Simulation summary

According to r²SCAN, K₃YF₆ (potassium hexafluoroyttrate) (P2₁/c) has an atomic volume of 18.5 A^3/atom.

At the GGA-PBE level, LuCo4B (P6/mmm) shows a maximum atomic magnetic moment μ_max of 1.65 Bohr magnetons, a magnetic polarization J of 0.60 T, an absolute value of the spin polarization at EF of 70 % and an E(lowest non-FM order) − E(FM) of 20 meV per magnetic atom. Measurements on it find a saturation moment per atom of 0.357 μB.

At the r2SCAN with spin-orbit coupling level, Lu3SbF12 (Pm) shows an overall uniaxial spin fraction at the conduction band minimum in r²SCAN of 61 % and a ΔE_valley (VBM, r2SCAN) of 0.000 meV.

At the G0W0 from r2SCAN level, LiAsSe₂ (P2₁/c) (start: r²SCAN) shows a minimum direct gap from r²SCAN-based G₀W₀ of 1.40 eV and a ΔEg (direct minus fundamental, G0W0 from r²SCAN) of 0.00 eV. As measured, LiAsSe2 (Cc) has a band gap of 1.11 eV (powder).

According to GGA-PBE, the gadolinium oxide Gd₃O₄ (C2/m) has a magnetization M of 0.00 Bohr magnetons per atom.

At the r²SCAN level, the tantalum nickel boride Ta₂NiB₂ (Immm) shows a heat of formation of -0.73 eV per atom.

At the HSE06 level, the silver lead selenide Ag₂Pb₃Se₄ (R-3m) shows a theoretical E_gap of 0.65 eV.

According to r2SCAN+rVV10, the cesium silver bromide CsAgBr₃ (I4/mmm) has a theoretical E_gap of 0.00 eV.

At the r²SCAN level, BiPO4 (I-42m) shows a magnetization M of 0.00 Bohr magnetons per atom.

At the GGA-PBE level, the potassium chromium iodide KCrI₃ (Pnma) shows a maximum atomic magnetic moment μ_max of 3.64 Bohr magnetons, a magnetic polarization J of 0.25 T, an absolute value of the spin polarization at EF of 100 % and an E(lowest non-FM order) − E(FM) of 1 meV per magnetic atom.

At the r2SCAN+U level, the lanthanum magnesium oxide La₂MgO₄ (I4/m) shows a density of 5.08 g/cm³.

At the r²SCAN level, BaSr₂MgSi₂O₈ (P-3m1) shows a magnetization M of 0.00 Bohr magnetons per atom.

At the r²SCAN level, the barium vanadium nickel arsenide BaVNiAs₂ (P4/nmm) shows an atomic volume of 21.1 A^3/atom.

According to GGA-PBE, the vanadium tungsten carbide VWC₂ (P6₃/mmc) (compare: mixture) has an equilibrium volume V0 (GGA-PBE) of 9.84 A^3/atom and a formation energy ΔEf at the Perdew–Burke–Ernzerhof level of -0.297 eV per atom.

At the r²SCAN level, the actinium copper iron oxide Ac₂CuFeO₆ (R-3) shows a magnetization M of 0.30 Bohr magnetons per atom.

At the r²SCAN level, palmierite-type potassium strontium sulfate shows a magnetization M of 0.00 Bohr magnetons per atom.